Simulation summary

Compound & Space group & Method & Mn²⁺ photoluminescence (PL) energy [eV] \\
\hline
CaTeO3 & Pnma & a hybrid's calculation of manganese's light (HSE06 ΔSCF on r2SCAN+U's structure, scaled to measurement) & 1.91 \\